Formula	Symmetry	Case	lab value	Functional	Result
r-boron nitride	-	atomically thin sheet, 2 layers thick	BN (hexagonal (layered), P63/mmc): smallest direct gap = 6.42 eV (film, 300 K, photocurrent excitation spectroscopy)	hybrid DFT (HSE06)	calculated smallest direct gap 5.950 eV
titanium monosilicide	-	(010) thin film, about 9 Å thick, with aluminum in place of the outermost silicon	-	DFT (LDA)	density of states within about 0.2 eV of the Fermi level 0.819 states/eV per atom
FeMo2	P-3m1, trigonal	(11-20) slab, 4.3 Å slab	-	EAM (force field)	surface energy 1.98 J/m²
Ir2Pd3	Immm	-	-	PET-OMat-S (machine-learned potential)	energy of formation 0.14 eV per atom
WMoS4	Cm, monoclinic	atomically thin sheet, number of layers: 1	-	DFT (PBE)	mean electron mass 0.38 electron masses
Hf6CN5	C2/m, monoclinic	(100) slab, 20.3 Å slab	-	DFT (PBEsol)	work function 2.34 eV
zinc-blende cadmium sulphide	-	(110) slab, 10.3 Å slab	CdS (phase not stated): ionisation energy = 6.7 eV (single crystal, (110) face, 1x1 surface)	DFT (PBEsol)	ionization potential 5.95 eV
Sn3Si5	P1, triclinic	-	-	GFN1-xTB (tight binding)	volume 25.5 Å³ per atom